Computed values

| compound | space group | case | method | remark | result | measured |
|---|---|---|---|---|---|---|
| ZrPb2GeO6 | Amm2 | - | DFT (PBEsol) | - | average volume per atom 13 Å^3/atom | - |
| iron dichloride (FeCl2) | - | two-dimensional crystal | WC | - | electronic density of states near the Fermi level (within about 0.2 eV) 0.805 states/eV per atom; spin polarization ratio near the Fermi energy -100 %; maximum site-projected spin moment 3.482 μ_B | - |
| SnSi7 | P-43m | - | DFT (r2SCAN) | - | bulk modulus B_0 86 GPa | - |
| AlBNAs | P3m1 | - | r2SCAN+rVV10 | doubtful: it includes the strain energy of another functional's geometry | ΔH_f -0.3 eV per atom | - |
| Bi3SbTe6 | - | sheet, +0.8% biaxial strain in its plane | DFT (r2SCAN) | - | valence band maximum below the vacuum level 5.5 eV | - |
| Cd2SeTe | R3m | - | DFT (PBEsol) | - | theoretical density 5.747 g/cc; avg. NN distance r_NN 2.681 Å; a-axis lattice constant 4.450 Å; length of lattice vector c 21.80 Å; mean bond length between the Cd site and its 4 nearest neighbours 2.727 Å | - |
| ZrHfN2 | P4/mmm | -1% [100] uniaxial strain | DFT (r2SCAN) | without LO-TO splitting | maximum zone-center phonon frequency (no LO-TO splitting) 528 1/cm | - |
| K2TaNbO6 | P4mm | - | DFT (PBE) | - | computed band gap 1.6 eV | KTa0.5Nb0.5O3 (alloy): band gap = 3.6 eV |
| PbSrSn2O6 | Fm-3m | - | MACE-MPA-0 (machine-learned potential) | - | average volume per atom 14 Å^3/atom | - |
| NiCoFe | P3m1 | -1% [0001] uniaxial strain | DFT (PBEsol) | - | magnetic moment per atom 1.5 Bohr magnetons per atom | unstrained Fe0.3333Co0.3333Ni0.3333 (alloy, Fm-3m): saturation moment per atom = 1.7 μB (5 K, SQUID magnetometry) |
| Si3C2Ge | P3m1 | - | DFT (PBEsol) | - | average volume per atom 13 Å^3/atom | - |
| TaCuSe3 | Amm2 | - | PET-OMAD-S (machine-learned potential) | - | G_Hill 27.58 GPa; Young's modulus (Voigt–Reuss–Hill average) 73.44 GPa | - |
| VTiN2 | Pmm2 | ε_biax = +2% in the (010) plane | DFT (r2SCAN) | - | average volume per atom 9 Å^3/atom | - |
| PbGe | P3m1 | - | DFT (PBE) | - | theoretical density 6.998 g/cc; avg. NN distance r_NN 2.701 Å; a-axis lattice constant 4.484 Å; length of lattice vector c 15.25 Å; mean bond length between the Pb site and its 4 nearest neighbours 2.894 Å | - |
| SnPbBa2O6 | P4/mmm | +0.5% [110] uniaxial strain | DFT (r2SCAN) | doubtful: the average over energy may be far from the value at the Fermi level itself, and can even change the other way | electronic density of states near the Fermi level (within about 0.2 eV) 0.193 states/eV per atom | - |
| copper thiogallate (CuGaS2) | P4/mmm | +2% [001] uniaxial strain | CHGNet 0.3.0 (machine-learned potential) | - | average volume per atom 17 Å^3/atom | unstrained CuGaS2 (I-42d): volume = 18.75 Å³/atom (diffraction) |
| moganite (silicon(IV) oxide) | - | - | DFT (PBEsol) | - | lowest zone-centre optic mode frequency (negative when imaginary) 51.91 1/cm; mean electronic dielectric constant ε_∞ 2.458; long-wavelength refractive index n_∞ averaged over polarisation directions 1.568 | SiO2 (cristobalite): refractive index = 1.487 (at 589 nm); SiO2 (α-quartz, P3121): electronic permittivity = 2.4 |
| MoW2Si6 | C222 | ε_biax = +0.8% in the (100) plane | MACE-MPA-0 (machine-learned potential) | - | average volume per atom 14 Å^3/atom | - |
| Sr2Ti2Sb2OF2 | I4/mmm | +1.5% biaxial strain in the (001) plane | WC | - | electronic density of states near the Fermi level (within about 0.2 eV) 0.411 states/eV per atom | - |
| Al4SbAs3 | P-43m | +0.75% biaxial strain in the (001) plane | PET-MAD-S 1.6 (machine-learned potential) | - | average volume per atom 25 Å^3/atom | - |
| B2 lithium auride | - | - | DFT (PBEsol) | without LO-TO splitting | maximum zone-center phonon frequency (no LO-TO splitting) 354 1/cm | - |
| Hf2SSe3 | P3m1 | ε_biax = +2% in the (0001) plane | MACE-MPA-0+D3(BJ) (machine-learned potential) | - | strain-induced change in total energy 7.743 meV atom⁻¹; direction-averaged in-plane stress σ_ip (positive for tension) 2.561 GPa | - |
| ZnMgSe2 | Cm | - | DFT (PBE) | - | electron band mass 0.13 m_0 | - |
| ZnSiPAs | R3m | - | DFT (PBE) | - | ΔH_f -0.1 eV per atom | - |
| L21 Zn2AgAu | - | ε_biax = +0.8% in the (001) plane | DFT (PBEsol) | without LO-TO splitting | maximum zone-center phonon frequency (no LO-TO splitting) 159 1/cm | - |
| NiHfSi2 | Pmn21 | ε_biax = +1.5% in the (001) plane | WC | - | average volume per atom 14 Å^3/atom | - |
| PbZn2SeTe2 | Cm | - | DFT (r2SCAN) | - | average volume per atom 31 Å^3/atom | - |
| Ti2N2ClBr | Pmm2 | -1.5% biaxial strain in the (001) plane | hybrid DFT (HSE06) | - | computed E_g^dir 1.627 eV | - |
| Mn3SnN | R-3m | at 16 GPa | DFT (PBE) | - | computed band gap 0.0 eV | - |
| rock-salt tantalum(IV) carbide | - | - | vdW-DF-cx | - | electronic density of states near the Fermi level (within about 0.2 eV) 0.317 states/eV per atom; mean magnitude of the group velocity on the Fermi surface 9.529 10⁵ m/s | - |
| Fe3Ga | Fm-3m | on the lattice of Fe3Si | DFT (LDA) | - | magnetic moment per atom 1.4 Bohr magnetons per atom | - |
| CsTlF3 | Fm-3m | +2% biaxial strain in the (001) plane, other dimensions held | PET-MAD-S 1.6 (machine-learned potential) | - | strain-induced change in total energy 4.285 meV atom⁻¹; direction-averaged in-plane stress σ_ip (positive for tension) 1.486 GPa | - |